Y3Au4Ga2(010) surface [C2/m], film thickness 9.0 Å
functional: LDA
DOS near E_F (about ±0.2 eV): 0.648 states/eV per atom

Rb2ZrCl4Br2 [C2/m]
functional: PBEsol
theoretical minimum direct band gap: 3.132 eV
experimental value: Rb2ZrCl4Br2 (alloy, Fm-3m): optical gap = 3.78 eV (optical band gap)

chalcopyrite zinc tin diarsenide, palladium substitutional on tin, on 1 of 8 sublattice sites
functional: r²SCAN+rVV10
remark: doubtful
energy of substitution: 1.42 eV

Ti5Ge2Bi [Fmmm]
functional: HSE06
DOS near E_F (about ±0.4 eV): 0.698 states/eV per atom

AgTeCl3F3 [Fmm2]
functional: r²SCAN-L
DOS near E_F (about ±0.4 eV): 0.176 states/eV per atom

TiNb2N3 [P-6m2]
functional: r²SCAN
average volume per atom: 10.5 Å3/atom

Pt2CuAl [P4/mmm], In substituting for Cu, 1 in 8
functional: PBEsol
energy of substitution: 0.37 eV

Au5Sb3 [Pmm2], neutral antisite gold on the antimony sublattice (site 3 of 3), Au-rich case, periodic cell with 32 atoms
functional: optB88-vdW
remark: doubtful: it includes the strain energy of another functional's geometry
formation enthalpy: 0.25 eV